First-principles data

LAK gives AgCuAl₂S₄ (space group I-42m, #121) a hole effective mass mh* harmonically averaged over directions of 0.912 m_0.
HSE06 predicts that MgPbSnTe₃ (space group P3m1, #156) (-3% uniaxial strain along [0001]) has a volume of 30.6 Å^3/atom.
PBEsol predicts that Sr4AgAuO6 (space group Cmcm) (at 20 GPa) has a hole effective mass mh* harmonically averaged over directions of 0.602 m_0.
HSE06 gives Ti₂WAl (space group P4/mmm, #123) a theoretical electronic band gap of 0.00 eV.
MS-B86bl predicts that BaLaAl₂O₆ (space group P4/mmm, #123) (remark: doubtful: it includes the strain energy of another functional's geometry) has a formation energy of -2.83 eV/atom.
rMS-RPBEl gives AlSnTe₃ (space group P-31m, #162) (remark: doubtful) an effective mass of electrons of 0.31 m_0.
optB88-vdW gives Ta₂NbMo₅ (space group I4/mmm, #139) a volume of 16.6 Å^3/atom.
HSE06 predicts that ZrRhGa (space group P-6m2, #187) has an electronic DOS in a window of about ±0.2 eV centered on the Fermi energy of 0.449 states/eV per atom, a Fermi velocity averaged over the Fermi surface of 5.382 10⁵ m/s and a relative energy E_rel (reference: P-62m structure) of 121.2 meV per atom.
LDA gives HfFePd₆ (space group P4/mmm, #123) (-1.6% biaxial strain in the (001) plane) a net spin moment of 0.54 μ_B/atom.
HSE12+SOC predicts that Fr3RbAu4 (space group Pmmm) has a theoretical lowest direct bandgap of 0.972 eV.
r2SCAN predicts that BaFe2As4O14 (space group C2/c) (on the lattice of BaFe2P4O14) has a net spin moment of 0.48 μ_B/atom.
r2SCAN predicts that LaFeO₃ (space group Pnma, #62) (remark: doubtful: it includes the strain energy of another functional's geometry) has a formation energy of -2.72 eV/atom. In the lab, it shows a formation enthalpy of -1351 kJ/mol (compiled experimental thermochemistry).
mBEEF predicts that CaB2F8 (space group P-3m1) (+1.6% biaxial strain in the (0001) plane) (remark: doubtful) has a hole effective mass mh* harmonically averaged over directions of 8.436 m_0.
PET-MAD-S 1.6 (machine-learned potential) predicts that NiAl₂ (space group C2/m, #12) (+1.5% biaxial strain in the (100) plane) has a volume of 13.6 Å^3/atom.
LDA predicts that TaWCo6 (space group I4mm) has an electronic DOS in a window of about ±0.2 eV centered on the Fermi energy of 1.161 states/eV per atom.
HSE06 predicts that ScMnGe (space group I4/mmm, #139) has a theoretical electronic band gap of 0.00 eV.
PBEsol gives LaRhPdSbAs (space group P4/nmm, #129) a formation energy of -0.99 eV/atom.
r²SCAN+rVV10 gives Zr3VIn2C2 (space group P3m1) a volume of 17.0 Å^3/atom.
PET-MAD-S 1.6 (machine-learned potential) gives Ti₈AgPdZn₂ (space group I4/mmm, #139) (+1% uniaxial strain along [001]) (remark: doubtful: it relaxed to a cell whose proportions differ from the given one's by over 8%) a volume of 16.4 Å^3/atom.
MS2 gives TiFeBC (space group P4/nmm, #129) (remark: not the ground state; doubtful: it includes the strain energy of another functional's geometry) a formation energy of -0.37 eV/atom.
r²SCAN+rVV10 gives NbTiMoS₆ (space group P3m1, #156) (-1% biaxial strain in the (0001) plane) a theoretical electronic band gap of 0.00 eV.
HSE06 gives Cs₂SCl₂Br₄ (space group I4/mmm, #139) a formation energy of -0.94 eV/atom.
LAK predicts that Cs2RuF6 (space group Fm-3m) has a largest on-site spin moment of 1.601 μ_B.
r2SCAN gives CaCr₇O₁₂ (space group Im-3, #204) a reflectivity R(λ = 589 nm) of 13.37 %, a refractive index at a wavelength of 589 nm of 2.147, an optical constant k at λ = 589 nm of 0.091, a refractive index at a wavelength of 193 nm of 1.993 and an optical constant k at λ = 193 nm of 1.434.
r2SCAN gives AlPO₄ (space group P6₄22, #181) (+1% biaxial strain in the (0001) plane) a theoretical lowest direct bandgap of 6.253 eV.
PBEsol gives SrAg2SnS4 (space group I222) (-1.6% uniaxial strain along [010]) an E(ε) − E(0) of 0.587 meV per atom and a uniaxial stress σ (positive in tension) of -0.470 GPa.
rVV10 gives MoNb2WSe8 (space group Pmm2) a volume of 22.1 Å^3/atom.
PBEsol predicts that Pd₅AuSn₄ (space group Immm, #71) has a volume of 18.8 Å^3/atom.
GW (G₀W₀@PBE) predicts that In₂GaAlO₆ (space group Cm, #8) (+1% biaxial strain in the (010) plane) has a theoretical electronic band gap of 3.15 eV.
PBEsol gives Rb2MgCdF6 (space group Fm-3m) (+1% biaxial strain in the (001) plane) an effective mass of electrons of 0.51 m_0.
PET-OMat-S (machine-learned potential) predicts that NaCu3Se2 (space group R-3m) (remark: without LO-TO splitting) has an ω_max(Γ) of 201 cm-1.
PBEsol predicts that In₂GaAlP₄ (space group R3m, #160) has a formation energy of -0.31 eV/atom.